Simulation summary

Within r2SCAN, La$_{2}$Ni$_{2}$GeAs (space group P$\bar{6}$m2) is found to have a volume of 21 Å³/atom.
HPbSeCl (space group C2/m) (+1.5% isotropic strain within the (001) plane) was studied in rVV10 (remark: without LO-TO splitting), where its highest phonon wavenumber at q = 0 (without LO–TO splitting) equals 2258 cm⁻¹.
BeCdSi2As4 (space group I-4) (-0.75% uniaxial strain along [001]) was studied in PBEsol, where its total energy per atom referenced to zero strain equals 0.284 meV atom⁻¹ and its stress along the uniaxial loading direction (positive for tension) equals -0.570 GPa.
rubidium tellurate (space group I4/mmm) was studied in PBEsol, where its lowest zone-center optical phonon frequency (negative if imaginary) equals 95.18 cm⁻¹, its ⟨ε$_{∞}$⟩ equals 3.798, its directionally averaged lattice thermal conductivity κ$_{L}$ at room temperature equals 3.606 W/(m·K), its lattice contribution to the thermal conductivity normal to the c axis at room temperature equals 4.756 W/(m·K), its average lattice thermal conductivity of the isotopically pure crystal at room temperature equals 3.621 W/(m·K) and its long-wavelength refractive index n$_{∞}$ averaged over polarisation directions equals 1.949.
Within WC, the Nb-Pt-Al compound NbPtAl$_{2}$ (space group P4/mmm) ([001] axis strained uniaxially by -1.5%) is found to have a mean density of states in a window of roughly ±0.2 eV centred on E$_{F}$ of 0.440 states/eV per atom, a Fermi-surface average of v$_{F}$ of 4.445 10⁵ m/s, a total energy per atom referenced to zero strain of 0.516 meV atom⁻¹ and a stress along the uniaxial loading direction (positive for tension) of -0.661 GPa.
Within HSE06, ZnAlAsSe (space group R3m) is found to have a m$_{e}$* of 0.14 m₀.
Within PBEsol, MgZn4S4Se (space group R3m) (remark: without LO-TO splitting) is found to have a highest phonon wavenumber at q = 0 (without LO–TO splitting) of 388 cm⁻¹.
Au2CdGeTe4 (space group I-42m) was studied in PBEsol, where its lowest zone-center optical phonon frequency (negative if imaginary) equals 18.94 cm⁻¹.
Within PET-OMAD-S (machine-learned potential), CdMg$_{2}$S$_{2}$Se (space group Cmc2$_{1}$) is found to have a B$_{0}$ of 54 GPa.
Within PBEsol, In$_{2}$AlP$_{2}$As (space group I$\bar{4}$m2) (remark: doubtful) is found to have a static ε$_{r}$ of 14.
zinc-blende SiGe (+1.2% isotropic strain within the (110) plane) was studied in PBEsol, where its total energy per atom referenced to zero strain equals 3.361 meV atom⁻¹ and its ⟨σ$_{∥}$⟩ (tension positive) equals 2.161 GPa.
Within r2SCAN, the Mo-Ni-Cu compound MoNiCu$_{2}$ (space group P4mm) is found to have a Fermi-surface average of v$_{F}$ of 3.725 10⁵ m/s, an intraband plasma frequency ω$_{p}$ (isotropic average) of 5.587 eV, a Drude ħω_p (ab-plane component) of 6.283 eV, a c-axis Drude plasma frequency of 3.832 eV, a product of resistivity and electron mean free path, averaged over directions of 8.861 10⁻¹⁶ Ω m² and a resistivity–mean free path product in the basal plane of 7.332 10⁻¹⁶ Ω m².
Within r2SCAN+D3(BJ)-ATM, SrPdO$_{3}$ (strontium palladium oxide) (space group C2/m) (in the BaPdO$_{3}$ lattice) is found to have a lowest zone-center optical phonon frequency (negative if imaginary) of -89.54 cm⁻¹, a ⟨ε$_{∞}$⟩ of 5.172 and a long-wavelength refractive index n$_{∞}$ averaged over polarisation directions of 2.274.
InAlN$_{2}$ (indium aluminum nitride) (space group P$\bar{4}$m2) was studied in PBEsol+D3, where its volume equals 13 Å³/atom.
Within HSE06, ZnCdAlGa$_{3}$O$_{8}$ (space group P$\bar{1}$) is found to have a mean interatomic distance between aluminum and its 4 nearest neighbouring atoms of 1.929 Å.
rock-salt HfN (space group Fm-3m) (+5.4% shear strain between [110] and [001]) was studied in PBEsol, where its electron-phonon resistivity at 300 K equals 11 μΩ-cm. In experiments on unstrained HfN (Fm-3m), the resistivity is 33 μΩ cm (295 K, handbook value).
Within PBEsol, Li$_{4}$AgAu$_{3}$O$_{4}$ (lithium silver gold oxide) (space group C2/m) (remark: doubtful) is found to have a static ε$_{r}$ of 15.
Within MS1, Sc3GaN4 (space group Cmmm) is found to have a volume of 11 Å³/atom.
Within r2SCAN, CuAl2-type In$_{2}$Cu is found to have a lowest zone-center optical phonon frequency (negative if imaginary) of 68.69 cm⁻¹.
CaCuF$_{6}$ (calcium copper fluoride) (space group R$\bar{3}$) (+0.8% isotropic strain within the (0001) plane) was studied in r2SCAN+D3(BJ)-ATM, where its DOS spin polarization near E$_{F}$ equals 100 %, its largest single-site spin moment (m$_{max}$) equals 0.656 Bohr magnetons, its total energy per atom referenced to zero strain equals 0.319 meV atom⁻¹ and its ⟨σ$_{∥}$⟩ (tension positive) equals 0.327 GPa.
the Na-La-Y-Ag compound NaLaYAg (space group P4mm) was studied in HSE06 (remark: doubtful: it includes the strain energy of another functional's geometry), where its formation energy from the elements equals 0.0 eV atom⁻¹.
Within HSE06, NaO$_{4}$Cl (space group I$\bar{4}$2m) is found to have a volume of 14 Å³/atom. Experimentally, NaO4Cl (Cmcm) has a volume of 13.58 Å³/atom (diffraction).
HgZn3Se3Te (space group P3m1) was studied in HSE06, where its lowest zone-center optical phonon frequency (negative if imaginary) equals 23.09 cm⁻¹.
Within r2SCAN, Sn2Hg2ZnS5 (space group R3m) is found to have a formation energy from the elements of -0.3 eV atom⁻¹.